Benchmark for LuNi2 Laves phase (Fd-3m)

### Volume
| source | value | notes |
|---|---|---|
| r2SCAN+rVV10 | 14.12 Å³/atom | calculated |
| HSE06 | 14.57 Å³/atom | calculated |
| HSEsol | 14.03 Å³/atom | calculated |
| SevenNet-l3i5 (machine-learned potential) | 14.63 Å³/atom | calculated |
| optPBE-vdW | 14.89 Å³/atom | calculated |
| PET-OMAD-S (machine-learned potential) | 14.18 Å³/atom | calculated |
| PBE | 14.81 Å³/atom | calculated |
| r²SCAN | 14.31 Å³/atom | calculated |
| PBEsol | 14.08 Å³/atom | calculated |
| revPBE | 14.94 Å³/atom | calculated |
| MACE-MPA-0 (machine-learned potential) | 14.81 Å³/atom | calculated |
| AM05 | 14.11 Å³/atom | calculated |
| LDA | 13.55 Å³/atom | calculated |
| lab | 14.81 Å³/atom | diffraction |
| lab | 14.69 Å³/atom | diffraction |

### Lattice constant a
| source | value | notes |
|---|---|---|
| r²SCAN | 7.003 Å | calculated |
| PBE | 7.083 Å | calculated |
| PBEsol | 6.965 Å | calculated |
| lab | 7.083 Å | C15 Cu2Mg type |
| lab | 7.064 Å | diffraction |